According to HSE06+D3, Mo2 Se6 W1 [Cm] (at 1.5 gigapascals) (remark: without LO-TO splitting) has a maximum zone-center phonon frequency (no LO-TO splitting) of 365 cm⁻¹. At the Stillinger-Weber (force field) level, Cd4 S1 Se3 [Pm] ((001) biaxial strain, ε = -1.6%) (remark: without LO-TO splitting) shows a maximum zone-center phonon frequency (no LO-TO splitting) of 359 cm⁻¹. According to vdW-DF-C09, barium disilicide [P4<sub>3</sub>32] (remark: without LO-TO splitting) has a maximum zone-center phonon frequency (no LO-TO splitting) of 378 cm⁻¹. Measurements on BaSi2 (orthorhombic, Pnma) find a highest zone-centre phonon of 486 cm⁻¹ (film, Raman microscopy). According to HSE, Al5 As5 Ga1 P1 [P3m1] (remark: without LO-TO splitting) has a maximum zone-center phonon frequency (no LO-TO splitting) of 446 cm⁻¹. According to GGA-PBEsol, Cu1 La2 Li1 O2 S2 [P-4m2] ((100) biaxial strain, ε = -0.8%) (remark: without LO-TO splitting) has a maximum zone-center phonon frequency (no LO-TO splitting) of 485 cm⁻¹. At the r²SCAN level, magnesium sesquicarbide [Pnnm] ((001) plane strained biaxially by -3.6%, remaining dimensions unchanged) (remark: without LO-TO splitting) shows a maximum zone-center phonon frequency (no LO-TO splitting) of 1819 cm⁻¹. According to GGA-PBEsol, Sc2Ru3In [Cmmm] (remark: without LO-TO splitting) has a maximum zone-center phonon frequency (no LO-TO splitting) of 255 cm⁻¹. At the LDA level, ZrS3 [P21/m] (+2% uniaxial strain along [100], other dimensions held) (remark: without LO-TO splitting) shows a maximum zone-center phonon frequency (no LO-TO splitting) of 514 cm⁻¹. As measured, unstrained ZrS3 (P21/m) has a highest zone-centre phonon of 530 cm⁻¹ (Raman). At the MACE-MPA-0 (machine-learned potential) level, Ag5 Ca1 [F-43m] (remark: without LO-TO splitting) shows a maximum zone-center phonon frequency (no LO-TO splitting) of 207 cm⁻¹. According to GGA-PBEsol, Hf3 S8 Sr2 [C2/m] (at 2 gigapascals) (remark: without LO-TO splitting) has a maximum zone-center phonon frequency (no LO-TO splitting) of 364 cm⁻¹. At the HSEsol level, Fe2 Ti3 Zn1 [P4/mmm] (at 5 gigapascals) (remark: without LO-TO splitting) shows a maximum zone-center phonon frequency (no LO-TO splitting) of 390 cm⁻¹. At the rVV10 level, Pt2 S3 Se3 Ti1 [P3m1] ((0001) biaxial strain, ε = -4.5%) (remark: without LO-TO splitting) shows a maximum zone-center phonon frequency (no LO-TO splitting) of 346 cm⁻¹. At the PET-MAD-S 1.6 (machine-learned potential) level, Rh2 Sn1 Y1 [I4/mmm] (remark: doubtful: it relaxed to a cell whose proportions differ from the given one's by over 8%; without LO-TO splitting) shows a maximum zone-center phonon frequency (no LO-TO splitting) of 197 cm⁻¹. At the GGA-PBEsol level, zinc silicon nitride [R3m] (at 3 gigapascals) (remark: without LO-TO splitting) shows a maximum zone-center phonon frequency (no LO-TO splitting) of 1013 cm⁻¹. At the r²SCAN level, dicobalt nitride [Pnnm] (remark: without LO-TO splitting) shows a maximum zone-center phonon frequency (no LO-TO splitting) of 614 cm⁻¹. According to GGA-PBEsol, Br1 Cl5 Lu1 Na3 [P1] (remark: without LO-TO splitting) has a maximum zone-center phonon frequency (no LO-TO splitting) of 265 cm⁻¹. At the HSE level, Ca1 Cl6 La1 Na1 [P3] (remark: without LO-TO splitting) shows a maximum zone-center phonon frequency (no LO-TO splitting) of 236 cm⁻¹. At the r²SCAN+D3(BJ) level, phosphorus trichloride [P6<sub>3</sub>] (remark: without LO-TO splitting) shows a maximum zone-center phonon frequency (no LO-TO splitting) of 499 cm⁻¹. At the GGA-PBEsol level, Ga3InS6 [R3] (remark: without LO-TO splitting) shows a maximum zone-center phonon frequency (no LO-TO splitting) of 356 cm⁻¹. At the r²SCAN level, Cu2 Hg1 S1 Se3 Ti1 [Cm] (remark: without LO-TO splitting) shows a maximum zone-center phonon frequency (no LO-TO splitting) of 392 cm⁻¹. At the r²SCAN level, Mg2 Pd3 Sb1 [P-3m1] ((0001) biaxial strain, ε = -2.4%) (remark: without LO-TO splitting) shows a maximum zone-center phonon frequency (no LO-TO splitting) of 280 cm⁻¹. At the SevenNet-0 (machine-learned potential) level, Al1 La1 Zn1 [Imm2] ((001) biaxial strain, ε = -2%) (remark: without LO-TO splitting) shows a maximum zone-center phonon frequency (no LO-TO splitting) of 226 cm⁻¹. At the HISS level, Rb5CuO2Te [P4/mmm] (remark: without LO-TO splitting) shows a maximum zone-center phonon frequency (no LO-TO splitting) of 635 cm⁻¹. According to B3LYP, Al1 In1 P1 Sb1 [Pmm2] (remark: without LO-TO splitting) has a maximum zone-center phonon frequency (no LO-TO splitting) of 379 cm⁻¹. According to PET-OMAD-S+D3(BJ) (machine-learned potential), Cd2 Mg2 S3 Te1 [R3m] (remark: without LO-TO splitting) has a maximum zone-center phonon frequency (no LO-TO splitting) of 364 cm⁻¹. According to GGA-PBEsol, barium oxide [P4<sub>2</sub>/mnm] (remark: without LO-TO splitting) has a maximum zone-center phonon frequency (no LO-TO splitting) of 386 cm⁻¹. Experiment gives BaO (Fm-3m) a highest zone-centre phonon of 146 cm⁻¹ (infrared TO mode). At the PET-MAD-S 1.6 (machine-learned potential) level, YPb2 [Cmcm] (-0.75% biaxial strain in the (100) plane) (remark: without LO-TO splitting) shows a maximum zone-center phonon frequency (no LO-TO splitting) of 146 cm⁻¹. At the GGA-PBEsol level, TiNi2Si2 [I4/mmm] (remark: without LO-TO splitting) shows a maximum zone-center phonon frequency (no LO-TO splitting) of 558 cm⁻¹. At the SevenNet-0 (machine-learned potential) level, As1 Nb8 P7 [Cmm2] (remark: without LO-TO splitting) shows a maximum zone-center phonon frequency (no LO-TO splitting) of 329 cm⁻¹. According to GGA-PBEsol, Al2 Ba3 Zn1 [P4/mmm] (remark: without LO-TO splitting) has a maximum zone-center phonon frequency (no LO-TO splitting) of 173 cm⁻¹. At the MACE-MPA-0 (machine-learned potential) level, As2 In3 P1 [I4/mmm] (remark: without LO-TO splitting) shows a maximum zone-center phonon frequency (no LO-TO splitting) of 210 cm⁻¹. According to GGA-PBEsol, Cs1 H2 K4 Rb1 Te2 [I4/mmm] (remark: without LO-TO splitting) has a maximum zone-center phonon frequency (no LO-TO splitting) of 861 cm⁻¹.